First-principles data

Q: What does r2SCAN+D3(BJ) give for Bi2VSbO8 (space group I-4)?
A: The average volume per atom is 13.1 Å³/atom.

Q: What does r2SCAN+rVV10 give for silver bismuth oxide (AgBiO2) (space group C2/m)?
A: The average volume per atom is 18.0 Å³/atom.

Task: estimate the PET-MAD-S 1.6 (machine-learned potential) result for ordered W0.5Mo0.5O3 (space group R3m).
Answer: average volume per atom 14.2 Å³/atom

Q: What does SevenNet-0 (machine-learned potential) give for cobalt silver telluride (CoAgTe4) (space group P2/m)?
A: The average volume per atom is 26.8 Å³/atom.

Task: estimate the r²SCAN result for lanthanum iron molybdenum carbide (La2Fe3MoC4) (space group C222).
Answer: average volume per atom 13.2 Å³/atom

Q: What does r²SCAN give for barium calcium gallium oxide (BaCaGa4O8) (space group Imm2) (at 20 GPa)?
A: The average volume per atom is 12.0 Å³/atom.
When BaCaGa4O8 (Imm2) at ambient pressure is measured, the volume is 14.01 Å³/atom (293 K, diffraction).

Q: What does PET-OMat-S (machine-learned potential) give for Ag2CdGeS3Se (space group Cm)?
A: The average volume per atom is 24.5 Å³/atom.

Task: estimate the r2SCAN+D3(BJ) result for BiSAt (space group P21/m) (+4.5% uniaxial strain along [100]).
Answer: average volume per atom 37.3 Å³/atom

Task: estimate the PBEsol result for Cs2Sn2Br4ClI (space group Amm2).
Answer: average volume per atom 38.2 Å³/atom

Q: What does MS2 give for ordered Ti3In0.5Ga0.5 (space group P-6m2)?
A: The average volume per atom is 17.0 Å³/atom.

Task: estimate the PET-OMat-S (machine-learned potential) result for Hf3TaC2N2 (space group Cmmm).
Answer: average volume per atom 11.8 Å³/atom

Q: What does r²SCAN give for GeSn6C (space group P3m1)?
A: The average volume per atom is 28.6 Å³/atom.

Q: What does rMS-RPBEl give for intermetallic Mo3Cr (space group Pm-3n)?
A: The average volume per atom is 14.7 Å³/atom.

Q: What does PBEsol give for W2RuNi (space group Pmm2)?
A: The average volume per atom is 13.8 Å³/atom.

Q: What does LDA give for tantalum nickel germanide (TaNiGe) (space group P-6m2)?
A: The average volume per atom is 13.6 Å³/atom.

Q: What does r²SCAN give for IrPt3 (space group Pm-3m)?
A: The average volume per atom is 15.0 Å³/atom.